First-principles data

According to DFT-PBE, Fe5 Ni1 O8 in #166 (under biaxial strain of +0.5% in the (0001) plane) (remark: not the ground state; doubtful) has a D(E) averaged from about 0.4 eV below to about 0.4 eV above EF of 1.101 states/eV per atom and an energy difference ΔE with respect to the unstrained lattice of 4.547 meV per atom.
According to MACE-MPA-0 (machine-learned potential), Al3 O6 Ti1 in #146 (remark: without LO-TO splitting) has a highest optical phonon frequency at Γ of 688 1/cm.
At the DFT-PBE level, Ge1 O8 Si3 in #65 shows a hole effective mass (harmonic mean over directions) of 1.299 m₀.
According to DFT-PBEsol, O4 Si1 Zr1 in #12 has a lowest Γ-point phonon frequency excluding acoustic modes (imaginary reported as negative) of -95.82 1/cm.
At the SevenNet-l3i5+D3(BJ) (machine-learned potential) level, S7 Se1 Sn4 in #6 shows an enthalpy of formation of -0.51 eV/atom.
According to DFT-PBE, Co2Cu in I4/mcm (at 3 GPa) has a D(E) averaged from about 0.2 eV below to about 0.2 eV above EF of 1.125 states/eV per atom, a spin polarization near the Fermi level of -71.54 % and a maximum local spin moment of 1.693 Bohr magnetons.
According to CHGNet 0.3.0+D3(BJ) (machine-learned potential), Mg3 O8 Zn5 in #44 (under biaxial strain of +1.5% in the (010) plane) has a volume per atom of 12.7 Å³/atom.
At the DFT-r2SCAN level, cubic perovskite KZnF3 in Pm-3m (-2.4% uniaxial strain along [001]) (remark: without LO-TO splitting) shows a highest optical phonon frequency at Γ of 492 1/cm. Experimentally, unstrained KZnF3 (cubic perovskite, Pm-3m) has a highest zone-centre phonon of 440 cm⁻¹ (highest of three infrared-active f1u modes, infrared absorption).
At the DFT-PBEsol level, Co3 Fe1 in #25 (under biaxial strain of +0.5% in the (001) plane) shows a lattice parameter along the a axis of 2.479 Å, a b-axis length of 4.068 Å, a unit-cell edge length c of 4.250 Å, a density ρ of 9.012 g/cm^3, a mean distance to the closest neighbouring atom of 2.453 Å and a shortest Co nearest-neighbour distance of 2.446 Å.
According to DFT-r2SCAN, a sheet of Sn2SeTe (+2% biaxial strain in its plane) (remark: doubtful) has an effective mass of electrons of 0.11 m₀.
According to PBEsol+D3(BJ), vacancy-ordered double perovskite Cs2SnCl6 in Fm-3m has a volume per atom of 28.3 Å³/atom. In the lab, Cs2SnCl6 (Fm-3m) shows a volume of 30.97 Å³/atom (diffraction).
According to PBE+D3(BJ), In3B5N8 in Imm2 has a density ρ of 5.009 g/cm^3, a mean distance to the closest neighbouring atom of 1.636 Å, a lattice parameter along the a axis of 2.782 Å, a b-axis length of 24.80 Å, a unit-cell edge length c of 4.906 Å and a mean In-site bond distance (CN = 3) of 2.048 Å.
At the DFT-PBEsol level, smithsonite (ZnCO₃) in #167 (at 20 GPa) shows a lattice parameter along the a axis of 4.560 Å, a unit-cell edge length c of 13.81 Å, a density ρ of 5.023 g/cm^3, a mean distance to the closest neighbouring atom of 1.427 Å, a shortest Zn nearest-neighbour distance of 2.014 Å and a longest Zn bond length in the first coordination shell of 2.014 Å. Experimentally, ZnCO3 (calcite type (smithsonite), R-3c) at ambient pressure has a = 4.653, c = 15.025 Å (299 K, X-ray diffraction). Experimentally, ZnCO3 (hexagonal, R-3c) at ambient pressure has a density of 4.4 g/cm³ (293 K).
At the PET-OMat-S+D3(BJ) (machine-learned potential) level, Ba1 Cl2 in #62 shows a volume per atom of 29.5 Å³/atom. When it is measured, the volume is 29.24 Å³/atom (diffraction).
According to DFT-r2SCAN, La2MgIn9 in P-3m1 (-1.5% biaxial strain in the (0001) plane) has a volume per atom of 25.8 Å³/atom.
At the DFT-PBEsol level, Li1 O3 Os1 in #167 (under biaxial strain of -0.75% in the (0001) plane) shows a D(E) averaged from about 0.2 eV below to about 0.2 eV above EF of 0.555 states/eV per atom, an energy difference ΔE with respect to the unstrained lattice of 1.044 meV per atom and a mean in-plane stress (negative in compression) of -2.253 GPa.